crystal & symmetry & case & theory & remark & result & measured \\
\hline
HfTiN2Cl2 & P21/m & - & PBE+D3(BJ) & - & lattice parameter along the a axis 8.050 angstrom; lattice constant b 3.381 angstrom; unit-cell edge length c 8.856 angstrom; theoretical density 5.019 g cm⁻³; ⟨d$_{NN}$⟩ 2.190 angstrom; conventional unit-cell parameter β 116.7 deg & - \\
TaWN2 & P3m1 & (11-20) surface, 7.5 Å film & GGA-PBEsol & - & DOS within ~0.2 eV of E$_F$ 0.459 states/eV per atom & - \\
trigonal CoCu$_2$(11$\bar{2}$0) slab & P$\bar{3}$m1 & 6.2-Å-thick slab & GGA-PBEsol & - & surface energy per unit area 2.19 J m⁻² & - \\
tetragonal FeCo$_2$Ni(110) slab & P4/mmm & 3.5-Å-thick slab & DFT-LDA & - & vacuum work function 4.72 eV & - \\
monoclinic Pt$_5$S$_5$Se$_3$Te$_2$ & Cm & - & PBE+D3(BJ) & - & lattice parameter along the a axis 20.70 angstrom; lattice constant b 3.727 angstrom; unit-cell edge length c 8.310 angstrom; conventional unit-cell parameter β 111.2 deg & - \\
tetragonal ordered ZnTe$_{0.5}$S$_{0.5}$ & P$\bar{4}$m2 & - & PET-OMat-S+D3(BJ) (machine-learned potential) & - & average volume per atom 23.6 Å³/atom & - \\
tetragonal ordered Ta$_{0.6}$Nb$_{0.4}$C & I4/mmm & $\mathrm{B_{C}}$ defect (next to 4 Nb and 2 Ta), x_B = 20% & GGA-PBEsol & - & DOS within ~0.4 eV of E$_F$ 0.339 states/eV per atom & - \\
Zr$_2$S$_2$SeTe & - & $\mathrm{V_{S}}$[0] defect (site 1 of 2) in a sheet, pure-element reservoirs, 36-atom supercell & BLYP & doubtful: it includes the strain energy of another functional's geometry & formation energy 3.27 eV & - \\
Li15Si4 & I-43d & - & WC & doubtful: it includes the strain energy of another functional's geometry & ΔE$_f$ -0.25 eV/atom & formation enthalpy = -437 kJ/mol (powder, 298 K) \\
orthorhombic In$_5$NP$_3$As(010) slab & Imm2 & 4.1-Å-thick slab & GGA-PBEsol & - & surface energy per unit area 0.55 J m⁻² & - \\
orthorhombic TiTaSi$_2$(100) slab & Immm & 8.9-Å-thick slab & WC & - & vacuum work function 4.08 eV & - \\
trigonal Sc$_2$O$_3$(0001) slab & P$\bar{3}$m1 & 16.7-Å-thick slab & SevenNet-0 (machine-learned potential) & - & surface energy per unit area 0.39 J m⁻² & - \\
C14 HfAl2 & P63/mmc & Sc substituting for Hf, 1 in 12 & MS2 & - & DOS within ~0.4 eV of E$_F$ 0.371 states/eV per atom & - \\
rhombohedral CoNiGeSi$_3$(11$\bar{2}$0) slab & R3m & 3.8-Å-thick slab & r²SCAN & - & DOS within ~0.2 eV of E$_F$ 0.452 states/eV per atom & - \\
SnPt2SSe5 & Cm & - & PBE+D3(BJ) & - & lattice parameter along the a axis 19.51 angstrom; lattice constant b 3.765 angstrom; unit-cell edge length c 5.209 angstrom; theoretical density 8.121 g cm⁻³; ⟨d$_{NN}$⟩ 2.510 angstrom; conventional unit-cell parameter β 90.37 deg & - \\
rhombohedral PbSnBr$_2$I$_2$ & R3m & $\mathrm{V_{I}}$[0] defect (next to 3 Sn), pure-element reservoirs, 24-atom supercell & GGA-PBE & doubtful: it includes the strain energy of another functional's geometry & formation energy 2.11 eV & - \\